Calculated properties

With r2SCAN, we obtain for orthorhombic SrNb2O6 (space group Pmma) a calculated band gap E_g of 2.57 eV. When SrNb2O6 (P21/c) is measured, the band gap is 4.18 eV (powder, UV-vis diffuse reflectance absorption edge).
Calculations on In2Se5 (space group Cc) (-3% uniaxial strain along [100]) with HSE06+D3(BJ) yield a calculated band gap E_g of 1.99 eV.
Calculations on Sn2SeTe (space group Pmn21) with evGW0@PBEsol yield a calculated band gap E_g of 0.66 eV.
Calculations on CuZnAs (space group P63mc) (-1.5% biaxial strain in the (11-20) plane) with PBEsol yield a calculated band gap E_g of 0.00 eV.
With PBEsol, we obtain for rhombohedral Mn4GaGe3 (space group R3) (+3.6% biaxial strain in the (10-10) plane) a calculated band gap E_g of 0.00 eV.
Calculations on tetragonal Ni2Pd2SbAs (space group P4mm) with HSE06 yield a calculated band gap E_g of 0.00 eV.
Calculations on rhombohedral Ca2Ni6SnC (space group R-3m) (-1.2% biaxial strain in the (0001) plane) with PBEsol+DMFT yield a calculated band gap E_g of 0.00 eV.
With MGGAC, we obtain for Bi3SbS2Te4 (space group R3m) (-2.4% biaxial strain in the (0001) plane) a calculated band gap E_g of 1.22 eV.
With SG4, we obtain for In4NP2As (space group P3m1) a calculated band gap E_g of 0.00 eV.
Calculations on orthorhombic LaPS (space group Pnma) (+1.5% uniaxial strain along [100]) with HSE06 yield a calculated band gap E_g of 0.75 eV.
Calculations on hexagonal TiC (space group P-6m2) with LDA yield a calculated band gap E_g of 0.00 eV.
With BLYP, we obtain for rhombohedral InGaZnO4 (space group R3m) (+3% biaxial strain in the (11-20) plane) a calculated band gap E_g of 0.73 eV. Measurements on unstrained InGaZnO4 (R-3m) find a band gap of 3.5 eV (single crystal).
Calculations on triclinic In2GaBNP3 (space group P1) (-2% biaxial strain in the (010) plane) with GW (G0W0 from r²SCAN) yield a calculated band gap E_g of 0.64 eV.
Calculations on monoclinic RhCo2Cu2Al5 (space group C2/m) with TM yield a calculated band gap E_g of 0.00 eV.
With HSE06, we obtain for Sc2IrNi2Pt (space group P1) a calculated band gap E_g of 0.00 eV.
Calculations on monoclinic Bi2Si2O7 (space group C2/m) with GW (G0W0 from HSE06) yield a calculated band gap E_g of 4.18 eV.
With SCAN0, we obtain for Cu2InAlS2Se2 (space group P1) (at 6 GPa) a calculated band gap E_g of 2.95 eV.
With BLYP+D3, we obtain for SnCd3STe3 (space group P3m1) (-1.6% biaxial strain in the (11-20) plane) a calculated band gap E_g of 0.00 eV.
With MS2, we obtain for cubic MgTe (space group F-43m) (+1% biaxial strain in the (110) plane) a calculated band gap E_g of 3.05 eV. Measurements on unstrained MgTe (zincblende, F-43m) find a band gap of 3.4 eV (direct, low temperature).
Calculations on NbW6 (space group C2/m) with LAK yield a calculated band gap E_g of 0.00 eV.
With HSE06, we obtain for monoclinic TaTiPtSe6 (space group Cm) (at 0.5 GPa) a calculated band gap E_g of 0.00 eV.
With HSE03, we obtain for Rh2ZnNiBi8 (space group I4/mmm) a calculated band gap E_g of 0.00 eV.
With PBEsol+DMFT, we obtain for tetragonal BaRhCoSn2 (space group P4/nmm) a calculated band gap E_g of 0.00 eV.
Calculations on Cu6Si (space group R-3m) with PBEsol yield a calculated band gap E_g of 0.00 eV.
Calculations on orthorhombic Pd2Se3 (space group Cmcm) with vdW-DF-cx (remark: doubtful: the gap is so narrow that the bands may be crossed or inverted) yield a calculated band gap E_g of 0.11 eV.
Calculations on rhombohedral NbS2 (space group R-3m) (-1.2% biaxial strain in the (0001) plane) with HSE12s yield a calculated band gap E_g of 0.00 eV. When unstrained NbS2 (P63/mmc) is measured, the band gap is 0 eV (a metal, no gap).
Calculations on cubic BaSr3O4 (space group Pm-3m) with DD-r²SCANH+SOC yield a calculated band gap E_g of 5.02 eV.
Calculations on beta-KrF2 (at 8 GPa) with r²SCAN+D3(BJ) yield a calculated band gap E_g of 2.93 eV.
With rVV10, we obtain for triclinic C9H8BrNTe (space group P-1) a calculated band gap E_g of 0.83 eV.
With PBEsol, we obtain for rhombohedral NiNa2Mn2O6 (space group R3) (on the lattice of NiAg2Mn2O6) a calculated band gap E_g of 0.99 eV.
Calculations on trigonal BaSrIr2O6 (space group P3m1) with mBEEF yield a calculated band gap E_g of 0.00 eV.
Calculations on tetragonal Gd2Zn2In (space group P4/mbm) (on the lattice of Gd2Cu2In) with HSE06 yield a calculated band gap E_g of 0.00 eV.